Within HSE06, SbScSr in I4/mmm (remark: without LO-TO splitting) is found to have a top optical phonon of 227 cm-1.
Within WC, AlAsCdS in R3m (at the lattice parameters of CdGaAsS) (remark: without LO-TO splitting) is found to have a top optical phonon of 403 cm-1.
BeHgMg2S4 in R3m was studied in PET-OMat-S (machine-learned potential), where its bulk modulus equals 58 GPa.
CdMn6V3Zn2 in Cmmm was studied in r2SCAN (remark: doubtful), where its volume equals 15 Å³/atom.
Ag3BaSn in Fmm2 was studied in HSE06, where its density of states within about 0.4 eV of the Fermi level equals 0.338 states/eV per atom.
Within GFN1-xTB (tight binding), ordered In0.6Al0.4P0.6As0.4 in Imm2 (-2% biaxial strain parallel to (001)) is found to have an energy relative to the unstrained cell of 4.180 meV/atom and a mean in-plane stress, positive in tension of -1.383 GPa.
Within r2SCAN, CuIr2Sc4 in R-3m is found to have an energy of formation of -0.8 eV/atom.
ordered Ta0.5Nb0.5C in P-6m2 was studied in HISS (remark: without LO-TO splitting), where its top optical phonon equals 711 cm-1.
CoPt5 in P4/mmm was studied in PBEsol, where its computed band gap equals 0.0 eV.
Within MACE-MPA-0 (machine-learned potential), Cs3HO4Se in P-43m is found to have a volume of 26 Å³/atom.
Within PBEsol, Cu2ZrTe3 in C2/m (at 4 GPa) is found to have a density of states within about 0.4 eV of the Fermi level of 0.179 states/eV per atom.
As2GaIn2Sb in P3m1 (+1.6% axial strain along [0001] at fixed cross-section) was studied in LDA, where its density of states within about 0.2 eV of the Fermi level equals 0.073 states/eV per atom.
Br4Cs2InNa in P2/m was studied in HSE06, where its volume equals 40 Å³/atom.
Within PBEsol0, AtH4N in Imm2 (+2% biaxial strain parallel to (001)) is found to have a computed band gap of 4.4 eV.
TaRe3S4Se4 in P3m1 was studied in HSE06+D3(BJ), where its density of states within about 0.4 eV of the Fermi level equals 0.402 states/eV per atom, its spin polarisation near the Fermi level equals 46.96 % and its largest spin moment on one atom equals 0.763 μB.
Within r2SCAN, ordered InP0.25As0.5Sb0.25 in P-42m is found to have a shear modulus (Hill average) of 26.95 GPa, a Young's modulus (Hill average) of 69.39 GPa, an elastic constant C11 of 78.19 GPa, an elastic constant C12 of 41.95 GPa, an elastic constant C13 of 42.48 GPa and an elastic constant C33 of 78.94 GPa.
GeP (germanium monophosphide) in R3m was studied in optB88-vdW, where its volume equals 23 Å³/atom. In experiments on GeP (C2/m), the volume is 20.75 Å³/atom (90 K, diffraction).
FMgO4PSr in C2/c was studied in SevenNet-0+D3(BJ) (machine-learned potential), where its bulk modulus equals 93 GPa.
Pt6SnSb in Fm-3m was studied in PET-OMat-S (machine-learned potential), where its energy of formation equals -0.3 eV/atom.
Within vdW-DF, α-titanium (+2.4% biaxial strain parallel to (10-10)) is found to have a volume of 18 Å³/atom. Measurements on unstrained Ti (P63/mmc) find a volume of 17.66 Å³/atom (diffraction).
Cs2NaGaI4 in P2/m was studied in r2SCAN, where its computed band gap equals 3.3 eV.
BeCu2I4 in I-42m was studied in HSE06, where its computed band gap equals 3.7 eV.
O6RuSrTe in P312 (uniaxial [0001] strain of -0.8%) was studied in HSE06, where its net moment equals 0.2 μB/atom.
F6PdSr in Fm-3m was studied in PBEsol (remark: without LO-TO splitting), where its top optical phonon equals 615 cm-1.
B2NP in Pmn2_1 was studied in PET-OMat-S (machine-learned potential), where its elastic Debye temperature equals 1237 K.
Fe5Ge in P-3m1 was studied in HSE06, where its volume equals 13 Å³/atom.
Within r2SCAN+rVV10, Cd6S7Zn in R3m is found to have a hole mass (harmonic mean over directions) of 0.384 m_e.
2H-TaSe2 in P63/mmc (-0.8% uniaxial strain along [1-100]) was studied in r2SCAN+D3(BJ), where its mean transverse strain equals 0.174 %.
B4N3As in P3m1 (+2.4% biaxial strain in the (0001) plane, other dimensions held) was studied in PBEsol, where its density of states within about 0.2 eV of the Fermi level equals 0.174 states/eV per atom, its energy relative to the unstrained cell equals 9.578 meV/atom and its mean in-plane stress, positive in tension equals 9.751 GPa.
Mo4Ta2W3 in P-3m1 was studied in BEEF-vdW (remark: doubtful), where its density of states within about 0.2 eV of the Fermi level equals 0.409 states/eV per atom.
Ir2Nb in I4/mmm was studied in vdW-DF3-opt1 (remark: without LO-TO splitting), where its top optical phonon equals 181 cm-1.
Within PBEsol, S3Sn2Sr in P-3m1 is found to have a hole mass (harmonic mean over directions) of 0.209 m_e, a shear modulus (Hill average) of 31.58 GPa, a Young's modulus (Hill average) of 80.32 GPa, an elastic constant C11 of 97.24 GPa and an elastic constant C12 of 31.55 GPa.